Simulation summary

Task: estimate the r2SCAN result for Al₂Ti₅N₃ (R3̄m).
Answer: atomic volume 12.3 Å³/atom

Q: What does r2SCAN give for double perovskite K₂NaGaF₆?
A: The atomic volume is 13.8 Å³/atom.

Q: What does r2SCAN give for NbMo₃ (Immm)?
A: The atomic volume is 16.2 Å³/atom.

Task: estimate the r2SCAN result for Ti₂Pt (Fd3̄m).
Answer: atomic volume 16.8 Å³/atom

Task: estimate the r²SCAN+rVV10 result for Bi₃InTe₆ (Cm).
Answer: atomic volume 34.1 Å³/atom

Q: What does HSE06 give for Al₂CTe (I4̄2d)?
A: The atomic volume is 18.5 Å³/atom.

Q: What does r2SCAN give for Li₈Au (I4/mmm)?
A: The atomic volume is 18.0 Å³/atom.

Q: What does HSE06 give for NaCuO (I4/mmm)?
A: The atomic volume is 15.3 Å³/atom.
When NaCuO (I4/mmm) is measured, the volume is 15.27 Å³/atom (diffraction).

Task: estimate the r²SCAN+rVV10 result for Cu₂MgGeTe₃S (Cm).
Answer: atomic volume 25.5 Å³/atom

Task: estimate the r2SCAN result for Pd₄Cu₃Al₂ (I4/mmm).
Answer: atomic volume 13.3 Å³/atom

Task: estimate the r2SCAN result for BaCu₃Ga₂ (Cmcm).
Answer: atomic volume 18.4 Å³/atom

Task: estimate the r2SCAN result for Nd2BiO2 (I4/mmm).
Answer: atomic volume 22.5 Å³/atom